First-principles data

N12 run on RbAu3Si [R3m], +1% biaxial strain in the (11-20) plane finished: V/N = 23 Å3/atom
r2SCAN run on CrMoTa₂ [Fm3̄m] finished: V/N = 16 Å3/atom
r2SCAN+D3(BJ)+SOC run on CuAg2 [Fmmm] (remark: doubtful: the cells may differ in a second way, such as a distortion that only some of them made, so their differences needn't come from the stated change) finished: V/N = 15 Å3/atom
LDA run on rock-salt KCl [Fm-3m] finished: V/N = 28 Å3/atom [measured: volume = 31.15 Å³/atom (diffraction)]
PET-MAD-S 1.6 (machine-learned potential) run on As₂BaCuSr [Cmc2₁] (remark: doubtful: it relaxed to a cell whose proportions differ from the given one's by over 8%) finished: V/N = 29 Å3/atom
PET-OMat-S (machine-learned potential) run on MoSi₄Ti₃ [Pmm2] finished: V/N = 15 Å3/atom
PBEsol run on In2Al2P3As [R3m], -1% uniaxial strain along [0001] finished: V/N = 23 Å3/atom
rev-vdW-DF2 run on Cu₂SrTe₂ [I4/mmm], -2.4% uniaxial strain along [100] finished: V/N = 24 Å3/atom
WC run on AlAu₃ [P6̄m2] finished: V/N = 17 Å3/atom
N12 run on ordered In₀.₅Al₀.₅Sb [P3m1], -1.5% biaxial strain in the (0001) plane finished: V/N = 31 Å3/atom
r2SCAN+D3(BJ) run on Ag₂Br₂Cl₄Hf [C2/m] finished: V/N = 27 Å3/atom
HISS+SOC run on CoP₄PtW₂ [P3̄m1] finished: V/N = 14 Å3/atom
PBEsol run on ordered Ga₂Te₁.₅Se₁.₅ [P1], at 8 GPa finished: V/N = 23 Å3/atom
SevenNet-l3i5 (machine-learned potential) run on Zn3CdSe4 [Amm2] finished: V/N = 26 Å3/atom
AM05 run on ordered Ba₁.₅Sr₀.₅Pd₂Ag [C2] finished: V/N = 25 Å3/atom
HISS run on RbLiCdF6 [P312] finished: V/N = 17 Å3/atom